Simulation summary

Formula & Space group & System & Theory & Remark & Result & measured \\
\hline
Pr$_2$NiZn & No. 38 & - & r²SCAN & - & volume 24.5 Å³/atom & - \\
ScZrSn & No. 194 & - & r²SCAN & the magnetic order is undecided & net magnetic moment 0.20 μB/atom & - \\
ilmenite-type zinc metatitanate & - & - & rev-vdW-DF2 & - & density 5.14 g/cm³; energy above competing phases 12 meV/atom & density = 5.16 g/cm³ \\
Sr2NbO4 & Cmce & (100) surface & r²SCAN & - & work function 2.94 eV & - \\
Y$_6$GaSe$_4$S & No. 12 & - & r2SCAN+rVV10 & - & density 5.57 g/cm³; energy above competing phases 9 meV/atom; cohesive energy 5.50 eV/atom; states at Fermi level 0.35 per eV per atom & - \\
Sc$_2$Co$_{12}$Ge$_7$ & No. 174 & - & r²SCAN & - & density 7.94 g/cm³; energy above competing phases 70 meV/atom; cohesive energy 4.56 eV/atom; states at Fermi level 0.59 per eV per atom & - \\
Co$_2$NbSe$_2$ & No. 62 & - & r2SCAN+rVV10 & - & exfoliation energy 24.91 meV/Å² & - \\
Ti2CuSb3 & P-4m2 & - & r²SCAN & - & density 7.31 g/cm³; energy above competing phases 70 meV/atom; states at Fermi level 0.61 per eV per atom & - \\
Nb2MoB2 & P4/mbm & (211) surface & r²SCAN & - & work function 4.07 eV & - \\
KAuHg & No. 12 & V$_{\mathrm{K}}$[0] & r²SCAN & - & change of the net moment by a vacancy 0.00 μB & - \\
Cu$_2$SnTe$_2$Se & No. 44 & - & r2SCAN+rVV10 & - & formation energy -0.20 eV/atom & - \\
Ta$_4$VGe$_3$(321) surface & No. 140 & - & r²SCAN & - & work function 4.40 eV & - \\
W$_3$MnB$_4$ & No. 25 & - & r²SCAN & - & net magnetic moment 0.34 μB/atom & - \\
Ca$_4$CoO$_6$(11$\bar{2}$0) surface & No. 167 & on: anion, u: Co 4.6 & r2SCAN+U with 4.6 eV on Co & - & adsorption energy of H on an anion -2.00 eV & - \\
CaMnC & No. 129 & - & r2SCAN+rVV10 & - & shear modulus 45 GPa; Young's modulus 111 GPa & - \\
CsAuCl3 & Pm-3m & - & r²SCAN & - & net magnetic moment 0.00 μB/atom & - \\
Mn$_2$Ir & No. 123 & - & r²SCAN & - & bulk modulus 155 GPa & - \\
TaCuAg$_{2}$Te$_{4}$ & P$\bar{4}$2m & - & r2SCAN+rVV10 & - & density 6.79 g/cm³; energy above competing phases -4 meV/atom; cohesive energy 3.85 eV/atom & - \\
zircon-type lutetium vanadate & - & - & r²SCAN & - & volume 12.8 Å³/atom & volume = 12.80 Å³/atom (298 K, diffraction) \\
AlSb (aluminium antimonide) & - & - & G₀W₀@r2SCAN (with r2SCAN's spin-orbit coupling added) & - & calculated least direct gap by G0W0 with spin-orbit coupling 2.23 eV; calculated excess of the least direct gap over the band gap by G0W0 with spin-orbit coupling 0.41 eV & - \\
BaLa$_2$Te$_4$ & No. 122 & - & r2SCAN+rVV10 & - & volume 34.3 Å³/atom & - \\
Sc3C & P-3m1 & - & r²SCAN & the magnetic order is undecided & largest atomic moment 0.51 μB; magnetisation 0.07 T; size of the spin polarisation at Fermi level 0.00 %; lead of parallel spins over the best other order 1.7 meV per magnetic atom & - \\
layered perovskite dirubidium manganese tetrafluoride & - & - & r2SCAN+U+rVV10 & - & calculated band gap 3.84 eV & - \\
InAsTe$_3$(101) surface & No. 14 & - & r²SCAN & - & work function 5.10 eV & - \\
rock-salt yttrium(II) oxide & - & - & r2SCAN+rVV10 & - & formation energy -3.07 eV/atom & - \\
La2Mn2O3Se2 & I4/mmm & - & HSE & - & calculated band gap 2.50 eV & optical gap = 1.38 eV (powder, absorption onset) \\
ZnZrNb$_2$O$_8$ & No. 13 & - & HSE & - & calculated least direct gap 5.01 eV & - \\
Sc3RhSi3 & Pnma & - & r²SCAN & - & shear modulus 81 GPa; Young's modulus 201 GPa & - \\
LiLa(CN$_2$)$_2$ & No. 11 & - & HSE & - & calculated least direct gap 4.39 eV; calculated band gap with spin-orbit coupling 4.28 eV; density 3.67 g/cm³; energy above competing phases 8 meV/atom & - \\
Hf6C & P-31m & (0001) surface & LDA & - & work function 4.53 eV & - \\
Ho$_3$Cu$_3$Sb$_4$ & No. 220 & - & HSE & 4f levels left out & calculated least direct gap 0.70 eV; calculated band gap with spin-orbit coupling 0.52 eV & - \\
PbMg$_7$Al$_8$O$_8$N$_8$ & No. 1 & - & HSE & - & calculated band gap with spin-orbit coupling 3.63 eV; density 3.77 g/cm³; energy above competing phases 155 meV/atom & - \\